* MgBe2N2 (P-3m1): HSE06 calculated minimum direct energy gap 6.63 eV, D_calc 3.11 g/cc, energy relative to the most stable decomposition products -96 meV per atom
* Ba3Nb5O15 (P4/mbm): r2SCAN+rVV10 formation energy per atom -3.2 eV per atom
* orthorhombic TbCoGe (Pnma, no. 62): r²SCAN (remark: 4f moments left out) largest atomic magnetic moment 1.37 Bohr magnetons, saturation magnetisation μ_0M_s 0.00 T, modulus of the electron spin polarization P(E_F) 0.00 %, min(E_non-FM) − E_FM -68 meV per magnetic atom
* Ti2ReB2 (P4/mbm): r²SCAN magnetic moment 0.0 μB/atom
* Cu2MgSnSe4 (I-42m): r2SCAN+rVV10 formation energy per atom -0.6 eV per atom
* hexagonal SrMg₃Ag₂ (P6/mmm, no. 191): r2SCAN+rVV10 magnetic moment 0.0 μB/atom
* cubic Ni₂CuIn (Fm3̄m, no. 225), (111) facet, spin polarization neglected: r²SCAN surface formation energy 1.8 J m-2
* MnFe2Sn3 (Cmmm), (001) surface: r²SCAN surface formation energy 1.0 J m-2
* tetragonal iron hemiboride (Fe₂B) (I4/mcm, no. 140): GGA-PBEsol largest atomic magnetic moment 1.65 Bohr magnetons, saturation magnetisation μ_0M_s 1.47 T, modulus of the electron spin polarization P(E_F) 14 %, min(E_non-FM) − E_FM 61 meV per magnetic atom [lab value: ordered moment 1.9 μB (tetragonal CuAl2-type, for Fe), saturation magnetisation 1.51 T (293 K)]
* orthorhombic NdNiGa (Pnma, no. 62), (210) facet, spin polarization neglected: r²SCAN electron work function 3.4 eV
* tetragonal Ba₃O₂ (I4₁md, no. 109): r²SCAN magnetic moment 0.0 μB/atom
* Ag2CuPS4 (I-4): HSE06 calculated minimum direct energy gap 2.48 eV, calculated E_g (with SOC) 2.32 eV